DFT results

We ran AM05 on trigonal diyttrium trisulfide (Y₂S₃) (space group No. 164) and found that its theoretical minimum direct band gap is 1.946 eV. Measurements on Y2S3 (monoclinic, P21/m) find a band gap of 2.58 eV.
When Cu6Sn (space group R-3m) is calculated with GFN1-xTB (tight binding), the cell volume per atom is 14.1 Å^3/atom.
We ran HSE on ZnSnSb2 (space group I-42d) (-2% biaxial strain in the (110) plane) and found that its lattice strain Δd/d0 of the (110) planes is 1.283 %.
We ran HSE on tetragonal GaLiGeSe₄ (space group No. 82) and found that its electron effective mass m* is 0.60 m0.
We ran r²SCAN on monoclinic AgNaH₂S₂ (space group No. 6) and found that its hole conductivity effective mass (directional harmonic mean) is 0.979 m0.
When Mg4CuGa (space group I422) is calculated with vdW-DF-cx, the cell volume per atom is 19.2 Å^3/atom.
When Hf2TiO5 (space group Cmc21) (at 6 GPa) is calculated with HSE, the cell volume per atom is 13.3 Å^3/atom.
We ran SOGGA11 on beta-diplutonium trioxide (+2.4% axial strain in the [112̄0] direction) and found that its largest local spin magnetic moment μ_spin is 4.940 μ_B. When unstrained Pu2O3 (P-3m1) is measured, the ordered moment is 0.6 μB (powder, for Pu, neutron diffraction below the Neel temperature of 19 K).
When tetragonal AlFe₂Nb (space group No. 123) is calculated with PET-OMat-S (machine-learned potential), the E_form is -0.26 eV per atom.
When monoclinic Bi₅V₂O₁₂ (space group No. 12) (AFM, alternating (110) planes) is calculated with r²SCAN, the mass density is 8.266 g cm⁻³ and the average nearest-neighbor distance ⟨dNN⟩ is 2.072 Å.
When monoclinic HgZn₂CdSe₃Te (space group No. 8) (Cm chemical order, 50% hetero-pairs) is calculated with r²SCAN, the cell volume per atom is 27.3 Å^3/atom.
We ran PET-OMat-S (machine-learned potential) on hexagonal Pb₃Ti₅ (space group No. 193) (+2.4% axial strain in the [0001] direction) and found that its ΔE vs. the undeformed cell is 5.426 meV/atom and its axial stress under uniaxial loading (tensile positive) is 3.571 GPa.
We ran r²SCAN on SrPt2SbGe (space group P4/nmm) and found that its E_form is -0.82 eV per atom.
We ran r2SCAN+rVV10 on rhombohedral Sb₃AsN₁₂ (space group No. 160) (remark: doubtful) and found that its electron effective mass m* is 0.52 m0.
When Ta2NbSiC4 (space group P3m1) is calculated with HSE, the theoretical band gap is 0.00 eV.
We ran GGA-PBEsol on tetragonal carborundum (SiC) (space group No. 82) and found that its bulk modulus K is 198 GPa. Experimentally, SiC (β (cubic), F-43m) has a bulk modulus of 224 GPa.